Formula & Symmetry & Case & Theory & Remark & Maximum zone-center phonon frequency (no LO-TO splitting) [cm⁻¹] & experiment \\
\hline
BAl4As5 & I-4 & - & PBEsol & without LO-TO splitting & 565 & - \\
AgAsSe & P-3m1 & - & PBEsol & without LO-TO splitting & 248 & - \\
Mg2ZnCdHf2O8 & Imm2 & on the lattice of Mg2ZnCdPt2O8 & HSE06 & without LO-TO splitting & 749 & - \\
Sr2MgS3 (strontium magnesium sulfide) & P-3m1 & - & PET-MAD-S 1.6 (machine-learned potential) & without LO-TO splitting & 328 & - \\
SiC & P3m1 & +3% uniaxial strain along [11-20], other dimensions held & PBEsol & without LO-TO splitting & 903 & unstrained SiC (3C (zinc blende), F-43m): highest zone-centre phonon 797.5 cm⁻¹ (292 K, FTIR reflectance) \\
MgCd2Hg2Se5 (magnesium cadmium mercury selenide) & I-4m2 & - & HSE06 & without LO-TO splitting & 295 & - \\
Sn2SiS2Se4 & P3m1 & - & PET-OMAD-S+D3(BJ) (machine-learned potential) & without LO-TO splitting & 448 & - \\
SC16 GaAs & Pa-3 & +2.25% biaxial strain in the (111) plane, other dimensions held & PBEsol & without LO-TO splitting & 236 & unstrained GaAs (F-43m): highest zone-centre phonon 268.2 cm⁻¹ (far-infrared ellipsometry) \\
Zn4SeS2Te & Cm & +3.6% uniaxial strain along [100], other dimensions held & Stillinger-Weber (force field) & without LO-TO splitting & 417 & - \\
CuGeP2 & I-42d & +2% biaxial strain in the (001) plane & r2SCAN & without LO-TO splitting & 357 & - \\
Zn2Ge2P3Bi & C2 & - & PBEsol & without LO-TO splitting & 356 & - \\
RbOsF6 (rubidium osmium fluoride) & R-3m & - & PBEsol & without LO-TO splitting & 666 & - \\
TiTa2Nb3 & P4/mmm & +3% uniaxial strain along [110] & CHGNet 0.3.0 (machine-learned potential) & without LO-TO splitting & 143 & - \\
Bi2O2Te & I4/mmm & - & HSE06 & without LO-TO splitting & 399 & - \\
intermetallic Rh2ZnGa & P4/mmm & - & HSE06 & without LO-TO splitting & 239 & - \\
RbMg4Sb3 & P4/mmm & at 4 GPa & vdW-DF2 & without LO-TO splitting & 285 & - \\